Simulation summary

In3HoNd2Te6 [C2/m] / r²SCAN+rVV10 / V/N 34.2 Å^3/atom
CsLiMoBr6 [C2] / r²SCAN+U+rVV10 / V/N 35.7 Å^3/atom
C6H20FeN14O8 [P-1] / r²SCAN+rVV10 / V/N 9.1 Å^3/atom [observed: volume = 9.62 Å³/atom (120 K, diffraction)]
UBi2Ag2S6 [C2/m] / r²SCAN+rVV10 / V/N 23.5 Å^3/atom
PuHI [P4/nmm] / r²SCAN+rVV10 / V/N 22.3 Å^3/atom
UK2GeS4 [P2/m] / r²SCAN+rVV10 / V/N 25.4 Å^3/atom
Sn3SbTe4 [I4/mmm] / r²SCAN+rVV10 / V/N 31.4 Å^3/atom
AuMnKS2 [Cmme] / r²SCAN+rVV10 / V/N 22.8 Å^3/atom